Computed values

| crystal | space group | theory | result | experiment |
|---|---|---|---|---|
| D023 MgAg3 | - | r2SCAN | Q_LSP (−ε′/ε″) at 250 nm 0.44; reflectance difference between polarizations at 250 nm 2 points | - |
| TlBiSCl2 | Pnma | r2SCAN+rVV10 | magnetization M 0.00 μB per atom | - |
| HCl | P63/m, hexagonal | r2SCAN+D4 | calculated minimum vertical gap between the valence and conduction bands 6.32 eV | - |
| NaH | F-43m, cubic | r2SCAN | average volume per atom 17.5 Å³ per atom | NaH (Fm-3m): volume = 14.53 Å³/atom (diffraction) |
| Na2CdSnS4 | I-42m, tetragonal | r2SCAN+rVV10 | average volume per atom 21.9 Å³ per atom | - |
| SrTl2Sn3 | Cmmm | r2SCAN | average volume per atom 29.6 Å³ per atom | - |
| YPd2Al3 | P6/mmm, hexagonal | r2SCAN | formation energy per atom -0.90 eV/atom | - |
| CsRbPtP2 | Cmcm | r2SCAN+rVV10, harmonic | highest r2SCAN phonon frequency 508 cm^-1; max. imag. phonon freq. (r2SCAN, listed as negative, 0 if none) 0 cm^-1; lowest optical phonon frequency ω_opt(Γ) in r2SCAN (< 0 if imaginary) 45 cm^-1; mean vibration frequency of rubidium atoms with the r²SCAN meta-GGA 81 cm^-1; one-dimensional root-mean-square displacement of rubidium at 0 K from r2SCAN 0.0526 Å; average force constant of the Rb atoms from the r2SCAN meta-GGA 36 N/m | - |
| K3Nb3W2O15 | Cmm2 | r2SCAN, of the electrons alone, at long wavelengths | refr. index 2.240; double refraction 0.189 | - |
| LiInTe2 | P-4m2, tetragonal | r2SCAN+rVV10 | density 4.82 g/cm^3; energy above the convex hull of competing phases 7 meV per atom; cohesive energy per atom 3.06 eV/atom | LiInTe2 (tetragonal, I-42d): density = 4.87 g/cm³ |
| CsPb2S2F | Cm, monoclinic | r2SCAN | calculated band gap E_g 1.66 eV | - |
| SrPtIn | Pnma | r2SCAN, from the optical spectrum | free-carrier plasma energy 3.93 eV | - |